Calculated properties

TASK run on Sc3YAl2N6 in P-3m1 finished: hole effective mass (harmonic mean over directions) = 0.453 m0
r2SCAN+SOC run on W2NbMo in P-1 finished: volume = 16.3 Å³/atom
PET-MAD-S 1.6 (machine-learned potential) run on InSc3O6 in R-3 finished: K0 = 147 GPa
HSE06 hybrid DFT run on LaBiAl2O6 in Imm2 finished: enthalpy of formation = -2.76 eV atom⁻¹
r2SCAN+D3(BJ)-ATM run on Ba2Sn3O8 in C2/m, +0.75% biaxial strain in the (001) plane finished: volume = 16.2 Å³/atom
r2SCAN meta-GGA run on Sc2HfIr2 in P-3m1 finished: density of states within about 0.2 eV of the Fermi energy = 0.550 states/eV per atom
DFT (PBEsol) run on ordered AlP0.5Sb0.5 in R3m, under 2 GPa finished: computed bandgap = 0.20 eV
OFR2 run on SrSnP in P4/nmm (remark: doubtful: it includes the strain energy of another functional's geometry) finished: enthalpy of formation = -0.82 eV atom⁻¹
DFT (PBEsol) run on Sn3Ge2C in I-4m2, -1% uniaxial strain along [001] (remark: without LO-TO splitting) finished: highest Γ-point phonon frequency = 435 cm⁻¹
PET-OMAD-S (machine-learned potential) run on ZnO in F-43m, +2.4% axial strain in the [001] direction (remark: without LO-TO splitting) finished: highest Γ-point phonon frequency = 389 cm⁻¹ [experimental value: ZnO (P63mc): highest zone-centre phonon 552 cm⁻¹ (the silent B1 mode, at 10 K, by inelastic neutron scattering, on a single crystal)]
HSE06 hybrid DFT run on Zr6FeIn2 in P-62m finished: density of states within about 0.2 eV of the Fermi energy = 0.921 states/eV per atom
GFN1-xTB (tight binding) run on ordered Sn0.25Si0.25Ge0.5 in Pm, +2% axial strain in the [010] direction (remark: without LO-TO splitting) finished: highest Γ-point phonon frequency = 367 cm⁻¹
DFT (PBEsol) run on La5YO9 in P3m1 finished: K0 = 127 GPa
WC run on MgCdZn2S4 in I-42m, -1.5% uniaxial strain along [110] finished: computed min. direct gap = 1.867 eV
r2SCAN meta-GGA run on Pb3SnSe4 in C2/m (remark: without LO-TO splitting) finished: highest Γ-point phonon frequency = 144 cm⁻¹
DFT (PBEsol) run on Y2Fe2Ga in Immm finished: volume = 17.9 Å³/atom